DFT results

crystal & symmetry & system & theory & calculated bandgap energy [eV] & lab value \\
\hline
vacancy-ordered double perovskite rubidium hexachlorostannate & - & - & LDA (VWN) & 2.3 & optical gap 4.42 eV (powder, diffuse reflectance) \\
2H-aluminum nitride (10$\bar{1}$0) surface & - & 8.1 Å film & PBEsol & 2.6 & bulk AlN (2H, P63mc): band gap 6.2 eV (direct) \\
cinnabar (mercury sulfide) & P3$_{2}$21 & - & HSE06 & 1.9 & band gap 2.1 eV (red HgS) \\
YVO$_{4}$ (yttrium orthovanadate) & I4$_{1}$/amd & - & LDA+U & 3.0 & band gap 3.8 eV (zircon, single crystal, optical absorption and reflectance) \\
BiSbSe$_{2}$Te & R3m & - & PBE0@PBE & 1.2 & BiSbSe2Te (alloy, R-3m): band gap 0.16 eV (300 K, onset of infrared transmittance) \\
rock-salt magnesium sulfide (001) surface & - & 7.8 Å film & LDA & 2.5 & - \\
orthorhombic tridymite (silica) & C222$_{1}$ & - & HSE06@PBE & 7.3 & SiO2 (amorphous, fused silica): band gap 9.0 eV (298 K) \\
AlGaS$_{3}$ (100) surface & C2/m & 7.6 Å film & HSE06@PBE & 2.3 & - \\
AgCa (001) surface & Cmcm & 9.4 Å film & WC & 0.0 & - \\
PtBiTe & P213 & (001) surface, 6.8 Å film & optB88-vdW & 0.2 & bulk PtBiTe (pyrite type): band gap 0 eV (a metal, no gap) \\
NiAs-type MgTe & P63/mmc & (10-10) surface, 7.2 Å film & PBE & 1.5 & bulk MgTe (phase not stated): band gap 3.49 eV \\
InSc$_{5}$N$_{6}$ & C2/m & - & optB88-vdW & 0.6 & - \\
Ag (silver) & R$\bar{3}$m & (0001) surface plane, 7.3 Å film & SCC-DFTB (tight binding) & 0.0 & bulk Ag (Fm-3m): band gap 0 eV (a metal, no gap) \\
Mo$_{3}$SeS$_{5}$ & Cm & - & HSE06@PBE & 1.2 & - \\
ordered Cd$_{0.25}$Hg$_{0.75}$S & P$\bar{4}$3m & - & PBE & 0.0 & - \\
Ag4Br3Cl & Pm-3m & - & HSE06 & 2.0 & - \\
2H-WSSe & P6$_{3}$mc & freestanding sheet, 2 layers & PBE & 1.0 & WSSe (P3m1): optical gap 1.9 eV (film, 1 layer, 0 K, photoluminescence) \\
Ga$_{3}$ScO$_{6}$ & R3 & - & HSE03 & 4.8 & - \\
wurtzite zinc telluride (11$\bar{2}$0) surface & - & 10.9 Å film & r²SCAN & 2.3 & ZnTe (P63mc): optical gap 3.13 eV (nanostructure, 1.5 nm, (11-20) face, UV-Vis absorption) \\
Ga$_{2}$InAsSb$_{2}$ & P3m1 & - & BLYP & 0.0 & - \\
HfSeS & P3m1 & - & PBE & 0.6 & - \\
KAlF$_{4}$ (potassium tetrafluoroaluminate) & P4/mbm & - & PBE0 & 10.2 & - \\
InAgK$_{2}$Cl$_{6}$ & Fm$\bar{3}$m & - & HSE06 & 2.3 & - \\
TlBiSeTe & R3m & (11-20) surface, 4.4 Å film & HSE06@PBE & 1.8 & - \\